Within PBEsol, CrGa2TeO8 [Cmmm, #65] (biaxial ε∥ = -2.4%, (001) plane) is found to have a V/N of 9.9 Å3/atom.

Ti3B2O [C2/m, #12] was studied in r²SCAN+D3(BJ)-ATM, where its V/N equals 10.7 Å3/atom.

Rh8V [I4/mmm, #139] (at 6 GPa) was studied in PET-OMAD-S (machine-learned potential), where its V/N equals 13.1 Å3/atom.

Within MS0, AgI3 [R-3m, #166] (at 3 GPa) is found to have a V/N of 35.1 Å3/atom.

magnesium metastannate (MgSnO3) [Cmcm, #63] was studied in SevenNet-0 (machine-learned potential), where its V/N equals 11.3 Å3/atom.

Within r2SCAN, TaSi5CGe5 [P3m1, #156] is found to have a V/N of 19.9 Å3/atom.

Al3NiCoIrZr3 [P-62c, #190] was studied in r2SCAN, where its V/N equals 16.3 Å3/atom.

Within r²SCAN+D3(BJ), Zr3Se4Te2 [C2/m, #12] is found to have a V/N of 27.6 Å3/atom.

Ni6CoSb [P4/mmm, #123] (biaxial ε∥ = -0.5%, (110) plane) was studied in PBEsol, where its V/N equals 11.4 Å3/atom.

Within PBEsol, SnSr2 [Pnma, #62] is found to have a V/N of 36.6 Å3/atom. As measured, it has a volume of 37.95 Å³/atom (diffraction).

Within r2SCAN, fcc cobalt metal is found to have a V/N of 10.8 Å3/atom. When it is measured, the volume is 11.17 Å³/atom (diffraction).

BaTiSe3 [P63/mmc] (+1% uniaxial strain along [0001]) was studied in rMS-RPBEl, where its V/N equals 27.2 Å3/atom.